DFT results

Crystal	Space group	Case	Method	Remark	Result	lab value
rock-salt YbAs	-	-	rVV10	-	G (polycrystalline average) 30.5 GPa; Young's modulus of a randomly oriented polycrystal 78.1 GPa; Poisson's ratio of a randomly oriented polycrystal 0.282; elastic modulus C11 146 GPa; elastic modulus C12 16.5 GPa; elastic modulus C13 16.5 GPa	C11 250.5 GPa (NaCl structure, single crystal, Brillouin scattering), C12 147.8 GPa (NaCl structure, single crystal, Brillouin scattering)
Cr5Ge3	I4/mcm, #140	-	revPBE	-	spin moment per Cr atom 1.85 Bohr magnetons	-
kyawthuite (BiSbO4)	-	-	rev-vdW-DF2	without LO-TO splitting	highest optical phonon frequency at Γ 714 cm^-1	highest zone-centre phonon 783 cm⁻¹ (powder, Raman)
zinc-blende GaN	F-43m, #216	-	revPBE	-	highest phonon frequency as q → 0 including the nonanalytic term 681 cm^-1; wavenumber of the LO mode at the zone centre 681 cm^-1	zone-centre LO phonon 740 cm⁻¹ (cubic, Raman scattering)
rock-salt CoO	Fm-3m	-	optB86b-vdW	-	E_form -0.76 eV/atom	formation enthalpy -238.9 kJ/mol, or -1.238 eV/atom (cubic, 298 K)
Cs3Bi2I6Cl3	P-3m1, #164	-	vdW-DF-cx	-	a-axis lattice constant 8.207 angstrom; cell length c 9.939 angstrom	a = 8.244, c = 10.034 Å (trigonal layered <111> halide perovskite, 300 K, synchrotron powder XRD refinement)
RhSn2	I4/mcm, #140	-	LAK	-	a-axis lattice constant 6.558 angstrom; cell length c 5.819 angstrom	a = 6.398, c = 5.643 Å (CuAl2 type (C16), high-temperature modification, X-ray diffraction)
RbInS2	C2/c, #15	-	optB88-vdW	-	a-axis lattice constant 11.154 angstrom; cell length b 11.155 angstrom; cell length c 15.669 angstrom; unit cell parameter beta 100.28 °	a = 11.065, b = 11.064, c = 15.58 Å (single crystal, 153 K, single-crystal X-ray diffraction, on the paper's own axes)
rock-salt LaP	-	-	DFT (PBEsol)	-	atomic volume 26.7 Å^3/atom	volume 27.18 Å³/atom (diffraction)
akermanite Ca2MgSi2O7	-	-	DFT (PBEsol)	-	a-axis lattice constant 7.817 angstrom; cell length c 4.977 angstrom	a = 7.843, c = 5.01 Å (akermanite (melilite type))
monoclinic KClO3	-	-	PET-OMATPES (a learned potential that was trained on r2SCAN), at its own relaxed structure and not DFT's	-	E_form -0.80 eV/atom	formation enthalpy -93.5 kcal/mol (monoclinic, 298 K)
K3Cu3Th2S7	Cmcm	-	HSEsol	-	atomic volume 23.1 Å^3/atom	K3Cu3Th2S7 (Pbcn): volume 23.32 Å³/atom (273 K, diffraction)
BeAl2O4	Pnma, #62	-	rev-vdW-DF2	-	E_form -3.15 eV/atom	formation enthalpy -2301 kJ/mol (298 K, Kubaschewski's thermochemical tables)
antifluorite Be2B	Fm-3m	-	r2SCAN+D3	-	E_form 0.06 eV/atom	formation enthalpy -16.7 kcal/mol (298 K)
BaV2O6·H2O	P212121, #19	-	revPBE	it relaxed far from the starting structure	G (polycrystalline average) 12.2 GPa; Young's modulus of a randomly oriented polycrystal 29.0 GPa; Poisson's ratio of a randomly oriented polycrystal 0.191; elastic modulus C11 39.9 GPa; elastic modulus C12 10.9 GPa; elastic modulus C13 7.6 GPa	-
CsOH	Cmc21	-	MACE-MPA-0 (a learned potential that was trained on PBE), at its own relaxed structure and not DFT's	-	E_form -1.24 eV/atom	CsOH (Cmcm): formation enthalpy -406.7 kJ/mol (298 K)
Cs2Ba3(P2O7)2	P212121, #19	-	DFT (PBE)	-	a-axis lattice constant 9.060 angstrom; cell length b 9.873 angstrom; cell length c 18.968 angstrom	a = 9.017, b = 9.606, c = 18.689 Å (296 K, diffraction, on the paper's own axes)
half-Heusler TiPtSn	F-43m, #216	-	PBE+D3	-	atomic volume 19.5 Å^3/atom	volume 19.48 Å³/atom (diffraction)
ZnSeO3	Pbca, #61	-	r2SCAN+rVV10	-	E_form -1.23 eV/atom	ZnSeO3 (β): formation enthalpy -652.7 kJ/mol (298 K, approximate, derived from dissolution enthalpy, acid solution calorimetry)
Pb7O4(BO3)Br3	C2/c, #15	on the r2SCAN structure	CAM-B3LYP	-	computed energy gap 5.56 eV	-
BaMn2P2	I4/mmm	-	r2SCAN0	-	atomic volume 22.6 Å^3/atom	volume 21.29 Å³/atom (diffraction)
Rh2Si	Pnma	-	r2SCAN meta-GGA	-	atomic volume 13.1 Å^3/atom	-
CoPS3	C2/m, #12	-	vdW-DF2	in its own antiferromagnetic order	net magnetic moment μ 0.00 Bohr magnetons per atom	-
SrIn2As2	P63/mmc, #194	-	vdW-DF2	-	E_form -0.65 eV/atom	-
orthorhombic PdS2	Pbca	-	rev-vdW-DF2	-	atomic volume 19.2 Å^3/atom	volume 18.99 Å³/atom (diffraction)
Bi2MnTe4	R-3m, #166	-	r2SCAN+D3	D3 may have made this false	computed energy gap 0.94 eV	band gap 0.17 eV (single crystal, 30 K, infrared interband onset)
brucite Mg(OH)2	-	-	AM05	-	elastic modulus C33 51.3 GPa; elastic modulus C44 22.0 GPa; elastic modulus C66 55.9 GPa	C33 46.3 GPa (brucite, trigonal, single crystal, 300 K, Brillouin scattering), C44 21.7 GPa (brucite, trigonal, single crystal, 300 K, Brillouin scattering)
KNb3O8	Cmcm, #63	on the r2SCAN structure	HSE06 hybrid DFT	-	computed Eg^dir 4.26 eV	-
t-Se	-	-	BLYP	it relaxed far from the starting structure	static dielectric constant ε0 2.2	static permittivity 8.5 (hexagonal, 300 K)
calcite-type ZnCO3	-	-	DFT-LDA	-	E_form -1.72 eV/atom	formation enthalpy -812.78 kJ/mol (smithsonite, 298 K)
scheelite LiYF4	-	on the r2SCAN structure	G0W0@r2SCAN	-	computed Eg^dir 12.53 eV	optical gap 10.7 eV (single crystal, reflection spectra)
NaCl-type UN	-	-	revPBE+D3	-	spin moment per U atom 0.98 Bohr magnetons	ordered moment 0.75 μB (rocksalt, for U, neutron diffraction)